Computed values

CuAu-type PtNi, AFM, alternating (001) planes by RPBE (remark: doubtful: the cell isn't fully relaxed) → N(E) within ~0.4 eV of E_F 1.792 states/eV per atom, max. atomic spin moment m_s 0.502 Bohr magnetons, total energy minus that of the run with ferromagnetic starting moments 60.31 meV per Ni atom [experiment: Ni0.5Pt0.5 (alloy, Fm-3m): ordered moment 0.28 μB (for Ni, magnetic diffuse neutron scattering)]